{"compound": "CsAuF6", "space_group": "No. 148", "system": "-3% biaxial strain in the (10-10) plane", "method": "r²SCAN", "remark": "without LO-TO splitting", "ω_max(Γ) [cm⁻¹]": 627, "experiment": "unstrained CsAuF6 (R-3): highest zone-centre phonon 640 cm⁻¹ (powder, infrared absorption)"}
{"compound": "AgIn2", "space_group": "No. 225", "method": "r²SCAN", "remark": "without LO-TO splitting", "ω_max(Γ) [cm⁻¹]": 129}
{"compound": "VNb", "space_group": "No. 129", "method": "PBEsol", "remark": "without LO-TO splitting", "ω_max(Γ) [cm⁻¹]": 263}
{"compound": "hexagonal Mn3Ge", "space_group": "No. 194", "system": "-2.25% uniaxial strain along [0001]", "method": "MACE-MPA-0 (machine-learned potential)", "remark": "without LO-TO splitting", "ω_max(Γ) [cm⁻¹]": 228}